Simulation summary

1. MoSe₂Te₂Ti in Pm: DFT-PBE density of states N(E) averaged over approximately EF ± 0.4 eV 0.635 states/eV per atom
2. ordered GaP₀.₂₅Sb₀.₇₅ in Amm2: DFT-PBE E_f -0.17 eV atom⁻¹
3. MoSi2-type AlCr₂, +2% uniaxial strain along [110], other dimensions held: RPBE density of states N(E) averaged over approximately EF ± 0.2 eV 0.905 states/eV per atom, average electron speed at the Fermi level 2.557 10⁵ m/s, strain energy per atom 4.933 meV per atom, tension-positive uniaxial stress 6.373 GPa
4. Sb₂S₃ (antimony sulfide) in C2/m: PBE+D3(BJ) mean atomic volume 23.8 Å³/atom [experimental value: Sb2S3 (Pnma): volume = 24.38 Å³/atom (293 K, diffraction)]